C9H7NO4Zn (C2/c): theory against experiment

### Volume
| source | value | notes |
|---|---|---|
| experiment | 9.34 Å³/atom | 293 K, diffraction |
| r2SCAN+rVV10 | 8.92 Å³/atom | calculated |